According to r2SCAN+rVV10, SbICl2 in P-1 has a volume of 34.8 Å³ per atom.

According to r2SCAN, MnPdGa4 in I4/mmm, tetragonal has a shear modulus of 49 GPa and a Young's modulus of 124 GPa.

According to r2SCAN+U, Cu3VO5 in P21/m has a magnetic moment of 0.00 μB per atom.

According to r2SCAN, the (10-11) surface of Ti2MoFe6 in P-62m has a surface energy of 2.65 J/m².

According to r2SCAN+U, Cu2NiF8 in P21, monoclinic has a bulk modulus of 69 GPa.

According to r2SCAN+rVV10, AgSiTe2 in Pc, monoclinic has a density of 5.53 g/cm³, an energy above competing phases of 9 meV/atom and a cohesive energy of 3.33 eV/atom.

According to r2SCAN, NaGaH4 in I41/a, tetragonal has a calculated band gap of 4.29 eV.

According to r2SCAN, YAlO3 in Imma has a calculated band gap of 4.95 eV.

According to r2SCAN, LiMnN in P4/nmm, tetragonal has a formation energy of -0.54 eV per atom.

At the LDA+U, by the generalised Bloch theorem level, LiFe2NbO6 in Pbcn, orthorhombic shows a gain of a spin spiral over the lowest collinear order, by the generalised Bloch theorem of 5.4 meV per magnetic atom and a period of the spin spiral, by the generalised Bloch theorem of 23 Å.

According to r2SCAN+U, Li4Ni3Pd3Nb2O16 in Cm has a volume of 10.6 Å³ per atom.

When SrGe2 (P-3m1) is measured, the volume is 25.11 Å³/atom (diffraction). According to r2SCAN+rVV10, EuGe2-type SrGe2 has a volume of 25.0 Å³ per atom.